1. Zn11SnTe8Se4 (P1): r²SCAN+rVV10 density 5.62 g/cm³, E_hull (compound itself excluded from the hull) 55 meV atom⁻¹, E_coh per atom 2.76 eV/atom
2. (111) VNi12CuZn2 surface (I4/mmm): r²SCAN surface energy 2.13 J m-2
3. (301) HfRuTe4 surface (Pnma): r²SCAN+rVV10 E_vac − E_F 5.09 eV
4. Ti2CoAl2Si (Cmcm): r²SCAN average formation energy E_f for a vacancy set 2.14 eV
5. corundum-type In2O3: r²SCAN Wulff-averaged surface energy 1.42 J m-2, fraction of the Wulff shape covered by the predominant {hkl} family 42 %, flatness of the Wulff polyhedron 1.06, elongation of the Wulff shape 1, sphericity (Wulff construction) 0.95, formation energy of a 5-nanometer particle -1.688 eV/atom
6. La2TiTa3N8 (Cm): PBEsol K_0 235 GPa
7. ThRh2As (Pna2_1): r²SCAN+rVV10 net magnetization 0.00 μ_B/atom
8. Ta2O5 (Pnma): r²SCAN shear modulus 79 GPa, Young's modulus of elasticity 201 GPa; vs measured: Ta2O5 (phase not stated): shear modulus 58 GPa (effective C44 of textured sputtered film, surface acoustic waves), Young's modulus 133 GPa (film, dual ion beam sputtered)
9. chalcopyrite AgAlTe2: r²SCAN+rVV10 mean atomic volume 30.2 Å³ per atom; vs measured: volume 29.31 Å³/atom (diffraction)
10. Mg2Cr8Ir4Pd9Ag (P4/mmm): r²SCAN ΔH_f -0.29 eV/atom
11. Ni6IrZn3Al2 (P1): r²SCAN net magnetization 0.00 μ_B/atom
12. Bi2O(SeO3)2 (P-1): HSE06+D3 mean atomic volume 15.2 Å³ per atom
13. BaIrGa3 (Imma): r²SCAN shear modulus 41 GPa, Young's modulus of elasticity 106 GPa
14. Na2BaCuGaSi3 (Pmn2_1): HSE06 calculated smallest direct band-gap energy E_g,dir 0.82 eV, calculated energy gap including spin-orbit interaction 0.76 eV
15. Nb4Ge4Sb3Te (P4mm): r²SCAN net magnetization 0.00 μ_B/atom
16. Ta2TcB2 (Cmmm): r²SCAN mean atomic volume 11.8 Å³ per atom